Calculated properties

hexagonal NaBeP in P6₃/mmc by optPBE-vdW => ΔEf -0.55 eV atom⁻¹
orthorhombic ordered LaSb₀.₈As₀.₂ in Immm by PBEsol => ΔEf -1.30 eV atom⁻¹
Ca2MgSbBi in Cmc21 by GAM => volume 30.9 Å³ per atom
In3GaTe2Se2 in R3m, -1.2% biaxial strain in the (0001) plane by HSE06+D3 => theoretical minimum direct band gap 0.797 eV, ΔE vs. the undeformed cell 2.011 meV/atom, average in-plane stress (tensile positive) -1.468 GPa
Zn6SSeTe4 in P3m1 by r2SCAN => volume 26.1 Å³ per atom
orthorhombic FeNi₅ in Cmmm, uniaxial strain ∥ [001]: +1.5% by PBEsol => largest Fe–ligand distance in the first coordination shell 2.476 Å, mean lateral strain ε_lat -0.524 %
tetragonal CeRu₂As₂ in I4/mmm by LDA => ΔEf -0.69 eV atom⁻¹
triclinic CsGeTaS₅ in P-1, pressurized to 2 GPa by r2SCAN => volume 24.7 Å³ per atom
trigonal Rb₃ErV₂O₈ in P-3m1 by r2SCAN (remark: not the ground state) => net magnetization 0.21 μB/atom
Li3AgLu4S8 in P-3m1 by HSE06 => theoretical energy band gap 2.53 eV
Hg3SnSe3Te in Amm2 by r2SCAN => volume 25.5 Å³ per atom
trigonal YbHg₂P₂ in P-3m1 by HSE06 => lowest optical-branch frequency at the BZ center (negative for an imaginary mode) 47.32 cm-1
orthorhombic Mo₂VReS₈ in Imm2, biaxially strained by -1.2% in the (010) plane by PET-OMat-S+D3(BJ) (machine-learned potential) => ΔE vs. the undeformed cell 3.871 meV/atom, average in-plane stress (tensile positive) -3.096 GPa
Fe in Fm-3m by LDA (remark: doubtful) => net magnetization 0.00 μB/atom [lab value: Fe (Im-3m): saturation moment per atom 2.22 μB (bulk)]
TaMnCoRh in I-4m2 by PBEsol => B0 222 GPa
B2S3 in P3121 by LDA => volume 16.7 Å³ per atom [lab value: B2S3 (P21/c): volume 20.04 Å³/atom (diffraction)]